PBE+D3(BJ) gives a neutral Sb-on-Te antisite (site 3 of 5) in BiSb3SeTe5 (space group Cm) (30-atom cell, from the pure elements) a defect formation enthalpy ΔHf of 0.79 eV.

SevenNet-0 (machine-learned potential) predicts that LuSc₇Te (space group P6̄) has an isotropic aggregate VS of 1.732 km s⁻¹ and a θD from elastic constants of 199.6 K.

DFT-PBE gives BeZnS₂ (space group P4̄m2) a highest zone-center phonon frequency of the computed cell of 549.8 cm^-1 and a mixing enthalpy with respect to F4̄3m BeS and F4̄3m ZnS of 35.86 meV atom⁻¹.

PET-OMAD-S (machine-learned potential) predicts that a neutral S vacancy (next to 4 Pb and 2 Sn) in Pb5SnS4Se2 (space group P-1) (24-atom cell, from the pure elements) has a defect formation enthalpy ΔHf of 2.15 eV.

optB88-vdW predicts that rutile MoO₂ has a D(E) averaged from about 0.2 eV below to about 0.2 eV above EF of 0.410 states/eV per atom, a DOS spin polarization near EF of 36.11 % and a maximum site-projected spin moment of 1.720 μ_B.

r2SCAN+D4 predicts that an atomically thin sheet of tetradymite-type Bi₂Se₂Te (thickness of 3 layers) has a theoretical band gap of 0.91 eV. When bulk Bi2Se2Te (alloy, R-3m) is measured, the band gap is 0.25 eV (ARPES at 10-80 K).

PET-OMat-S (machine-learned potential) predicts that Zr3CN2 (space group Immm) has a bulk modulus K of 233 GPa.

DFT-PBEsol predicts that a neutral Ba vacancy in ThCr2Si2-type BaRh2As2 (space group I4/mmm) (25-atom cell) has an avg. 1NN radial relaxation around the defect (+ outward, − inward) of -0.023 Å and a maximum host-atom displacement Δr_max of 0.168 Å.